C10H8N2S (P-1): calculated and measured properties

Volume: calculated: HSE06+D3(BJ) 10.2 Å³/atom; r2SCAN+D3(BJ)-ATM 10.18 Å³/atom; DFT (LDA) 9.118 Å³/atom; rVV10 10.1 Å³/atom; r2SCAN+D3(BJ) 10.04 Å³/atom; r2SCAN+rVV10 9.97 Å³/atom | lab: 10.49 Å³/atom (120 K, diffraction)